{"compound": "In5GaAs2Sb4", "space_group": "C2", "method": "SOGGA", "shear modulus (Hill average) [GPa]": 22.82, "Young's modulus (Hill average) [GPa]": 59.30, "Poisson's ratio (Hill average)": 0.299, "Vickers hardness (empirical estimate) [GPa]": 3.445, "longitudinal speed of sound in a polycrystal [km/s]": 3.733, "transverse speed of sound in a polycrystal [km/s]": 1.997}
{"compound": "Li2ClBr", "space_group": "P-4m2, No. 115", "system": "at 1 gigapascals", "method": "vdW-DF3-opt2", "calculated smallest direct gap [eV]": 5.173}
{"compound": "HfSc2CaO6", "space_group": "R-3, No. 148", "method": "MACE-MPA-0 (machine-learned potential)", "lowest optical phonon at the zone centre (negative if imaginary) [cm⁻¹]": 120.7}
{"compound": "Rb4SSe", "space_group": "P4/mmm", "method": "HSE03+SOC", "mean electron effective mass [electron masses]": 0.34}
{"compound": "Sc2Ca3O7", "space_group": "I4/mmm, No. 139", "method": "HSE06", "formation energy [eV per atom]": -2.7}
{"compound": "HgBeS2", "space_group": "Pmc21, No. 26", "method": "HSE06", "calculated band gap [eV]": 2.1}
{"compound": "YNiCu", "space_group": "P-6m2", "method": "PBEsol", "formation energy [eV per atom]": -0.3}
{"compound": "BaO2 (barium dioxide)", "space_group": "Cmcm, No. 63", "system": "uniaxial strain ∥ [010]: -2.4%", "method": "PBEsol", "volume [Å³ per atom]": 20, "expt.": "unstrained BaO2 (I4/mmm): volume 16.52 Å³/atom (diffraction)"}
{"compound": "Mg2HgZn2S5", "space_group": "R3m", "method": "PBEsol", "calculated smallest direct gap [eV]": 1.137}
{"compound": "ZrSiC2", "space_group": "P3m1, No. 156", "system": "at 2.5 gigapascals", "method": "PET-OMat-S+D3(BJ) (machine-learned potential)", "lowest optical phonon at the zone centre (negative if imaginary) [cm⁻¹]": 147.4}
{"compound": "AgIrMo5Ti", "space_group": "Pmm2, No. 25", "method": "PET-MAD-S 1.6 (machine-learned potential)", "lowest optical phonon at the zone centre (negative if imaginary) [cm⁻¹]": 83.91}
{"compound": "Mg2BaO3", "space_group": "Immm, No. 71", "method": "PBE0", "calculated smallest direct gap [eV]": 5.673}
{"compound": "HfTeHBr", "space_group": "R3m, No. 160", "method": "rev-vdW-DF2", "hole mass (harmonic mean over directions) [m_e]": 0.730, "shear modulus (Hill average) [GPa]": 24.40, "Young's modulus (Hill average) [GPa]": 61.02, "elastic constant C11 [GPa]": 137.7, "elastic constant C12 [GPa]": 38.16}
{"compound": "HgMg2O3", "space_group": "C2/c, No. 15", "method": "HSEsol", "calculated smallest direct gap [eV]": 0.982}
{"compound": "Al3CoPt2Ti3", "space_group": "P-62m, No. 189", "method": "HSE06", "density of states within about 0.2 eV of the Fermi level [states/eV per atom]": 0.222}
{"compound": "TiZrSr2O6", "space_group": "Pm, No. 6", "method": "r2SCAN", "volume [Å³ per atom]": 17}
{"compound": "InGa3NAs3", "space_group": "Pm", "system": "+3% biaxial strain in the (010) plane", "method": "HSEsol", "density of states within about 0.2 eV of the Fermi level [states/eV per atom]": 0.032, "energy relative to the unstrained cell [meV/atom]": 21.44, "mean in-plane stress, positive in tension [GPa]": 5.422}
{"compound": "NaK2N9", "space_group": "C2/m, No. 12", "method": "GW (G0W0 from PBE)", "calculated band gap [eV]": 6.9}
{"compound": "SnTiZnMgO6", "space_group": "R3, No. 146", "method": "PBEsol", "remark": "doubtful", "mean electron effective mass [electron masses]": 0.54}
{"compound": "YLiRb2I6", "space_group": "Fm-3m, No. 225", "system": "using the Cs2LiYI6 cell parameters", "method": "N12", "remark": "without LO-TO splitting", "highest zone-center phonon frequency [cm⁻¹]": 173}
{"compound": "Mg4S2SeTe", "space_group": "I-42m, No. 121", "method": "MACE-MPA-0 (machine-learned potential)", "volume [Å³ per atom]": 27}
{"compound": "AgZn3", "space_group": "Cmmm, No. 65", "method": "HSE06", "calculated band gap [eV]": 0.0, "expt.": "Ag0.25Zn0.75 (alloy, P63/mmc): band gap 0 eV (a metal, no gap)"}
{"compound": "In2SSe2", "space_group": "Cm, No. 8", "method": "SevenNet-0 (machine-learned potential)", "bulk modulus [GPa]": 16}
{"compound": "SOCl2 (sulfurous oxychloride)", "space_group": "P21/m, No. 11", "method": "r2SCAN+D3(BJ)", "remark": "without LO-TO splitting", "highest zone-center phonon frequency [cm⁻¹]": 1246}
{"compound": "Al2NiRh", "space_group": "Fm-3m, No. 225", "method": "RPA@r2SCAN", "formation energy [eV per atom]": -0.8}
{"compound": "HfSeTe", "space_group": "P3m1, No. 156", "method": "HSE12s", "calculated band gap [eV]": 0.3}
{"compound": "CdAgCa2", "space_group": "Fm-3m, No. 225", "method": "SevenNet-0 (machine-learned potential)", "shear modulus (Hill average) [GPa]": 13.65, "Young's modulus (Hill average) [GPa]": 36.08, "elastic constant C11 [GPa]": 49.64, "elastic constant C12 [GPa]": 25.75, "elastic constant C44 [GPa]": 14.92, "Poisson's ratio (Hill average)": 0.322}
{"compound": "ZnZr3C", "space_group": "Pm-3m, No. 221", "method": "LDA", "volume [Å³ per atom]": 17}
{"compound": "CdZnLa3", "space_group": "Cmcm, No. 63", "method": "r2SCAN", "density of states within about 0.4 eV of the Fermi level [states/eV per atom]": 1.069, "highest zone-centre vibration of the computed cell [cm⁻¹]": 128.9, "energy of mixing from La3Zn2 and La3Cd2 in the I4/mmm structure [meV/atom]": 18.09}
{"compound": "ScZr2HgN", "space_group": "P4/mmm", "method": "r2SCAN", "lowest optical phonon at the zone centre (negative if imaginary) [cm⁻¹]": 102.8}
{"compound": "Hg2Zn3CdS5Se", "space_group": "Cm, No. 8", "method": "r2SCAN-L", "calculated smallest direct gap [eV]": 0.675}
{"compound": "AgCsS", "space_group": "P4/nmm, No. 129", "method": "MACE-MPA-0 (machine-learned potential)", "volume [Å³ per atom]": 29}